Simulation summary

Calculations on La2Ni4Ga3Al in P-4m2 with r2SCAN meta-GGA yield a volume of 17 Å³/atom. With r²SCAN+rVV10, we obtain for monoclinic SiTe2 (silicon ditelluride) in P2_1/c, no. 14 a volume of 33 Å³/atom. With r2SCAN meta-GGA, we obtain for La4Cu3Si in Pmm2 a volume of 25 Å³/atom. With r2SCAN meta-GGA, we obtain for Hf2Ti5In5 in C2/m a volume of 20 Å³/atom. With r2SCAN meta-GGA, we obtain for rhombohedral intermetallic Cu2Au2Zn3 in R-3m, no. 166 a volume of 14 Å³/atom. Calculations on hexagonal intermetallic WCrRh6 in P-6m2, no. 187 with r2SCAN meta-GGA yield a volume of 14 Å³/atom. With r2SCAN meta-GGA, we obtain for hexagonal Y3PdGa3Ge2 (yttrium palladium gallium germanide) in P-62m, no. 189 a volume of 20 Å³/atom. Calculations on K2MgV2O7 in P42/mnm with r2SCAN meta-GGA yield a volume of 17 Å³/atom. As measured, it has a volume of 16.62 Å³/atom (diffraction).